Computed values

Crystal  Space group  System  Functional  Theoretical minimum direct band gap [eV]  measured
rock salt PbTe  Fm-3m, cubic  -  PBEsol0  1.504  smallest direct gap 0.32 eV (rocksalt, 300 K, direct)
SnNb2Pb3O9  Pm, monoclinic  -  HSE06  3.106  -
Al2GaN3  Cm, monoclinic  -1% biaxial strain in the (001) plane  PBE  3.205  Al2GaN3 (alloy, P63mc): band gap 4.87 eV (film, optical transmittance and reflectance)
C  Fd-3m  at 9 GPa  HSE06@PBE  6.987  C (Fd-3m): smallest direct gap 7.06 eV (extrapolated to 0 K, by spectroscopic ellipsometry, on type IIa diamond, or 7.14 eV by another analysis of the spectra)
MoSSe  -  2D slab  GLLB-SC  2.156  -
Ti2ZrPb3O9  Pm, monoclinic  +2.25% biaxial strain in the (001) plane  HSE03  3.305  -
MgSnSiO5  Amm2  +2.4% uniaxial strain along [001]  HSE06  4.264  -
PbCsCl2Br  P4/mmm, tetragonal  -2.4% biaxial strain in the (100) plane  PBE  1.791  unstrained PbCsCl2Br (alloy, Pnma): band gap 2.88 eV
Bi2AsSb3Se4Te5  -  2D slab  PBEsol+D3  0.794  -
ordered W0.5Mo0.5Te2  P-6m2, hexagonal  +3% biaxial strain in the (0001) plane, other dimensions held  HSE06@PBE  1.230  -
Mg2SiO4  C2/m, monoclinic  at 7.5 GPa  SCAN  5.955  Mg2SiO4 (forsterite, Pnma) at ambient pressure: optical gap 7.5 eV (single crystal, onset of absorption, possibly excitonic, band gap may be higher, optical transmission)
CdI2-type NiO2  -  +0.75% biaxial strain in the (0001) plane  PBE+D3(BJ)  0.980  -